At the r2SCAN level, Pb2Si3 (space group R-3m) shows a mean density of states in a window of roughly ±0.2 eV centred on E_F of 0.052 states/eV per atom.

At the PBEsol+D3(BJ) level, Sn2TeSe6 (space group P-31m, #162) shows a Γ-point frequency of the computational cell's topmost phonon branch of 242.6 cm⁻¹.

According to revTPSS, rubidium aluminate (space group I-42d, #122) has a heat of formation of -2.56 eV per atom.

According to SevenNet-0+D3(BJ) (machine-learned potential), KNO2 (space group C2) (remark: without LO-TO splitting) has a highest-frequency Γ mode without LO–TO splitting of 1284 cm⁻¹.

At the HISS level, SrNi2Si2N (space group Fmmm, #69) shows a calculated VBM–CBM gap of 0.00 eV.

According to PBEsol, CdZn5STe2Se3 (space group Cm, #8) has a mean atomic volume of 24.5 A^3/atom.

According to PET-OMAD-S (machine-learned potential), HfPd2Te6 (space group R-3) has a mean atomic volume of 25.9 A^3/atom.

According to BLYP, beta-stannous telluride (+1% uniaxial deformation along [110]) has an E(ε) − E(0) of 0.531 meV atom⁻¹ and a uniaxial stress (tension positive) of 0.474 GPa.

At the r2SCAN level, Co2Ni3Ag (space group P4/mmm, #123) (+0.75% isotropic strain within the (001) plane) shows a mean density of states in a window of roughly ±0.2 eV centred on E_F of 0.812 states/eV per atom, a spin polarization near the Fermi level of -67.66 %, a maximum spin magnetic moment on a single atom of 2.059 μ_B, an E(ε) − E(0) of 0.879 meV atom⁻¹ and a mean biaxial stress (tension positive) of 1.563 GPa.

According to PET-MAD-S 1.6+D3(BJ) (machine-learned potential), zincite (zinc monoxide) has an average lattice thermal conductivity at room temperature of 52.90 W/m·K, a 300 K lattice thermal conductivity (LTC) transverse to the c axis of 47.98 W/m·K, a c-axis lattice thermal conductivity at room temperature of 62.75 W/m·K and a lattice thermal conductivity (κ_xx + κ_yy + κ_zz)/3 at room temperature with one isotope per element of 59.72 W/m·K. Experiment gives ZnO (P63mc) a thermal conductivity of 0.54 W/(cm K) (wurtzite, 300 K), a thermal conductivity of 60 W/(m K) (wurtzite, in the basal plane) and a thermal conductivity of 55 W/(m K) (along c, 295 K, time-domain thermoreflectance).

According to PET-MAD-S 1.6 (machine-learned potential), rock-salt InAs (space group Fm-3m) (-1.5% uniaxial strain along [110]) has an E(ε) − E(0) of 0.998 meV atom⁻¹ and a uniaxial stress (tension positive) of -0.978 GPa.

At the LDA level, In6NP4As (space group R3) (+2% biaxial strain in the (0001) plane) shows a mean atomic volume of 24.0 A^3/atom.

At the HISS level, LaPd2Ga (space group R-3m, #166) shows a calculated VBM–CBM gap of 0.00 eV.

According to HSE06, Cs2AuI (space group P4/mmm, #123) has a heat of formation of -0.99 eV per atom.

According to PET-OMAD-S (machine-learned potential), In2BiSbSe4 (space group P2/m, #10) (-1.6% isotropic strain within the (001) plane) has an E(ε) − E(0) of 1.704 meV atom⁻¹ and a mean biaxial stress (tension positive) of -0.660 GPa.

At the r2SCAN level, Mn3Co4Pb (space group I4/mmm) shows a mass per unit volume of 9.901 g cm⁻³, an average nearest-neighbor distance of 2.507 Å, a unit-cell edge length a of 4.121 Å, a c of 12.00 Å and an average Pb-site bond length (8 nearest neighbors) of 2.634 Å.

At the r2SCAN level, K2HfF4BrCl (space group Cm) (at 6 GPa) shows a mean atomic volume of 17.6 A^3/atom.

According to HSE06, post-perovskite calcium metastannate (+1% uniaxial deformation along [100]) has a calculated E_g^dir of 4.218 eV.

At the rigid-ion Morse (force field) level, tetragonal barium metatitanate (space group P4mm, #99) (-1.6% isotropic strain within the (110) plane) (remark: doubtful) shows an E(ε) − E(0) of 7.377 meV atom⁻¹ and a mean biaxial stress (tension positive) of -5.895 GPa.

At the PBEsol level, CoPt3 (space group C2/m) shows a Poisson's ratio (Voigt–Reuss–Hill average) of 0.325, a longitudinal sound speed in the polycrystalline material of 4.650 km/s, a polycrystalline shear wave velocity of 2.366 km/s and an elastic-constant Debye temperature T_D of 326.8 K.

At the WC level, BaTiP2S8 (space group P-3) (+4.5% biaxial strain in the (0001) plane, other dimensions held) shows a calculated VBM–CBM gap of 0.76 eV.

According to HSE06, AuAg4Sn (space group C2/m) (remark: without LO-TO splitting) has a highest-frequency Γ mode without LO–TO splitting of 149 cm⁻¹.

According to vdW-DF-C09, barium titanium trisulfide (space group R-3c, #167) has a heat of formation of -2.02 eV per atom.

At the HSE06 level, KLiCdS2 (space group P3m1, #156) shows a calculated VBM–CBM gap of 2.73 eV.

According to r2SCAN, Ca3La3AlGa2Si3 (space group C2, #5) has a mean density of states in a window of roughly ±0.4 eV centred on E_F of 0.476 states/eV per atom.

According to PBEsol, MgNbGa2 (space group P4/mmm) (remark: without LO-TO splitting) has a highest-frequency Γ mode without LO–TO splitting of 313 cm⁻¹.

At the HSE06 level, Mo3VSi4 (space group Pmmm) shows a mean atomic volume of 13.8 A^3/atom.

At the HSE03 level, YPd (space group Cmcm, #63) (+2.4% strain along [010], no Poisson relaxation) shows a calculated VBM–CBM gap of 0.00 eV.

At the r2SCAN+D3(BJ) level, MgCd4Te2S3 (space group Cm, #8) (remark: doubtful: it includes the strain energy of another functional's geometry) shows a heat of formation of -0.83 eV per atom.

According to PET-OMAD-S (machine-learned potential), Mg3Pt2Au (space group P4/mmm, #123) has a bulk modulus of 111 GPa.

At the r2SCAN level, HfCoNiSi3 (space group R3m, #160) shows a heat of formation of -0.48 eV per atom.

According to HSE06, CaCu2 (space group Imma, #74) has a lowest zone-centre optic mode frequency (negative when imaginary) of 96.47 cm⁻¹.